Calculated properties

* cubic potassium niobate, constrained to the RbNbO3 lattice: WC calculated smallest direct gap 2.121 eV
* NaLaSn2O6 (space group I-42m), (110) in-plane biaxial strain of +2%: PBEsol calculated smallest direct gap 1.653 eV
* NaAlTe2 (space group I4/mcm), +3% uniaxial strain parallel to [100]: HSEsol calculated smallest direct gap 1.988 eV
* ScAlN2 (space group P4/mmm), (100) in-plane biaxial strain of +1.6%: GW (G₀W₀@PBEsol) calculated smallest direct gap 1.710 eV
* Hg2ZnSeTe2 (space group I-4m2): HSE06 calculated smallest direct gap 0.327 eV
* GeSi2O6 (space group C2): r2SCAN calculated smallest direct gap 5.478 eV
* TiGe3O8 (space group Immm), constrained to the TiSi3O8 lattice: r2SCAN calculated smallest direct gap 2.651 eV
* Hf3ZrSe8 (space group Amm2): HSE06@PBE calculated smallest direct gap 1.088 eV
* GaB5N6 (space group P-62m): PBE0 calculated smallest direct gap 5.915 eV
* SrHgPI (space group Pmm2): PW91 calculated smallest direct gap 1.141 eV
* rutile SnO2 (space group P42/mnm): HSEsol calculated smallest direct gap 2.228 eV; vs lab value: band gap = 3.8 eV (rutile, powder, UV-vis-NIR diffuse reflectance)
* PbSnSTe (space group R3m), +2.4% biaxial (0001) strain at constant perpendicular cell length: PBE calculated smallest direct gap 0.438 eV
* Cd2SSe (space group Cm): PBE0@PBE calculated smallest direct gap 2.393 eV
* TaVO5 (space group Pm): HSE06 calculated smallest direct gap 2.701 eV
* Pb2ZrTiO6 (space group Pmm2), +3.6% biaxial strain in the (001) plane: PBEsol0 calculated smallest direct gap 4.338 eV
* B1 magnesium oxide, -1.5% uniaxial strain parallel to [111]: B3LYP calculated smallest direct gap 6.686 eV; vs lab value: unstrained MgO (rocksalt, Fm-3m): band gap = 7.5 eV (approximate value)
* epsilon-FeSi (space group P213), +2% biaxial strain in the (111) plane, other dimensions held: PBE0 calculated smallest direct gap 2.291 eV; vs lab value: unstrained FeSi (P213): smallest direct gap = 0.08 eV (single crystal, 4.2 K, infrared reflectivity and THz spectroscopy)
* altaite (lead telluride): GW (G₀W₀@PBEsol) calculated smallest direct gap 0.940 eV; vs lab value: smallest direct gap = 0.32 eV (rocksalt, 300 K)
* BaCdFeH6 (space group F-43m): HSE06 calculated smallest direct gap 2.891 eV
* AlB3N4 (space group Pm), -1% uniaxial strain parallel to [100]: HSE06@PBE calculated smallest direct gap 4.976 eV
* YLu2ScO6 (space group R3), (11-20) in-plane biaxial strain of +1%: LAK calculated smallest direct gap 4.705 eV
* CdZnP4 (space group F222): HSE06 calculated smallest direct gap 2.396 eV
* RbLaZr2O6 (space group P4/mmm): PBE calculated smallest direct gap 3.195 eV
* copper indium diselenide (space group I-42d), constrained to the CuInS2 lattice: WC (remark: doubtful: the gap is so narrow that the bands may be crossed or inverted) calculated smallest direct gap 0.132 eV; vs lab value: unstrained CuInSe2 (chalcopyrite, I-42d): band gap = 1.04 eV (300 K)
* ZrPtS2Se2, sheet: GLLB-SC calculated smallest direct gap 1.589 eV
* SnGe7S8 (space group Cm): LDA calculated smallest direct gap 1.225 eV
* GaAl2N3 (space group I-4m2): GLLB-SC calculated smallest direct gap 5.086 eV; vs lab value: GaAl2N3 (alloy, P63mc): band gap = 4.87 eV (film, optical transmittance and reflectance)
* Ga3AlP4 (space group P3m1): HSE06@PBE calculated smallest direct gap 2.306 eV
* InGaO3 (space group R3c): PBEsol calculated smallest direct gap 1.772 eV; vs lab value: InGaO3 (β-Ga2O3 type, C2/m): band gap = 3.3 eV (approximate)
* GaP (space group F-43m), on the lattice of GaAs: PBE calculated smallest direct gap 0.587 eV; vs lab value: unstrained GaP (F-43m): smallest direct gap = 2.8 eV
* Sc3GaN4 (space group Cmmm): GW (G₀W₀@PBE) calculated smallest direct gap 1.380 eV
* Sc2GaAlO6 (space group P-6m2), (0001) in-plane biaxial strain of -1.2%: GW (G₀W₀@PBE) calculated smallest direct gap 5.347 eV